marcasite-type nickel diantimonide, biaxially strained by -2.4% in the (001) plane by MACE-MPA-0 (machine-learned potential) -> volume per atom 21.1 Å^3/atom [expt.: unstrained NiSb2 (Pnnm): volume = 19.00 Å³/atom (diffraction)]
hexagonal Nb$_2$TaHfC$_4$ in #187, ε_[0001] = -0.75%, uniaxial by SevenNet-0 (machine-learned potential) -> energy difference ΔE with respect to the unstrained lattice 1.335 meV/atom, applied uniaxial stress (σ > 0 for tension) -4.241 GPa
silver by TPSS (remark: doubtful) -> DOS within ~0.2 eV of E$_F$ 0.255 states/eV per atom
monoclinic GeSiN$_2$O in #8, biaxially strained by -1.5% in the (001) plane by GGA-PBE -> calculated minimum direct band gap 3.982 eV
vacancy-ordered double perovskite cesium tellurium chloride, biaxially strained by -1% in the (001) plane by r²SCAN -> energy difference ΔE with respect to the unstrained lattice 0.413 meV/atom, mean in-plane normal stress in the tension-positive convention -0.209 GPa
Mo2S3Se in P3m1 by HSE06@PBE -> calculated band gap 1.23 eV [expt.: Mo2S3Se (alloy, P63/mmc): optical gap = 1.79 eV (1 layer, photoluminescence)]
orthorhombic MnNaGeO$_4$ in #63 by PBE+U -> maximum atom-resolved spin moment 3.900 μB
gold by TPSS -> volume per atom 17.5 Å^3/atom [expt.: volume = 16.88 Å³/atom (293 K, diffraction)]
orthorhombic ordered InTe$_{0.5}$S$_{0.5}$ in #46, pressure: 4 GPa by GGA-PBEsol -> volume per atom 24.8 Å^3/atom
TaReS4 in P-6m2, at 6 GPa by optB88-vdW -> DOS within ~0.2 eV of E$_F$ 0.730 states/eV per atom
tetragonal Tl$_2$Te$_5$ in #87 by GGA-PBEsol -> elastic constant C$_{44}$ 5.13 GPa, v$_L$ (polycrystal) 2.092 km s⁻¹
cubic Sn$_3$As$_4$ in #215 by LDA -> volume per atom 27.1 Å^3/atom
NbSeTe, atomically thin sheet by GGA-PBEsol -> DOS within ~0.2 eV of E$_F$ 0.695 states/eV per atom
tetragonal Au$_3$In$_3$N$_2$Bi$_2$ in #99 by PBE+D3(BJ) -> calculated band gap 0.00 eV
orthorhombic Al$_3$As$_2$Sb in #44, ε_[010] = +1%, uniaxial by GGA-PBEsol -> length of lattice vector a 4.133 Å, b-axis lattice constant 12.52 Å, length of lattice vector c 5.805 Å, density 3.900 g/cm^3, mean nearest-neighbour distance 2.497 Å, minimum first-shell distance around As 2.470 Å
cubic silver selenide in #225 by PET-OMAD-S (machine-learned potential) (remark: without LO-TO splitting) -> highest Γ-point phonon frequency 81 cm-1